Computed values

WCr3O8 [Cmmm], biaxial ε∥ = +1.6%, (001) plane by MACE-MPA-0 (machine-learned potential) -> volume 11.0 Å^3/atom
Ca2MgPdHg [Imm2] by PET-OMat-S (machine-learned potential) -> volume 25.6 Å^3/atom
Pt2GeSi [P21/m], biaxial ε∥ = +1%, (001) plane by AM05 -> volume 15.7 Å^3/atom
alpha-titanium by MEAM (force field) -> volume 17.4 Å^3/atom; vs lab value: volume 17.66 Å³/atom (diffraction)
NiAg2In [P3m1], P = 6 GPa by DFT (PBEsol) -> volume 15.6 Å^3/atom
Mg3H4Se5 [P-3m1], P = 2 GPa by DFT-LDA -> volume 16.5 Å^3/atom
CdTe (cadmium telluride) by DFT (PBE) -> volume 36.2 Å^3/atom; vs lab value: volume 34.01 Å³/atom (diffraction)
Sb3AsSe3 [R3m] by PET-OMAD-S+D3(BJ) (machine-learned potential) -> volume 25.9 Å^3/atom
TaNb5P6 [R32], P = 3 GPa by r2SCAN meta-GGA -> volume 15.7 Å^3/atom
S (sulphur) [P3121], P = 1.5 GPa by PBE+D4 -> volume 21.2 Å^3/atom; vs lab value: S (Fddd) at ambient pressure: volume 25.52 Å³/atom (diffraction)
WS3 (tungsten trisulphide) [P4/ncc] by DFT (PBEsol) -> volume 24.0 Å^3/atom
RbCuMnN2 [P-4m2] by DFT (PBE) -> volume 16.7 Å^3/atom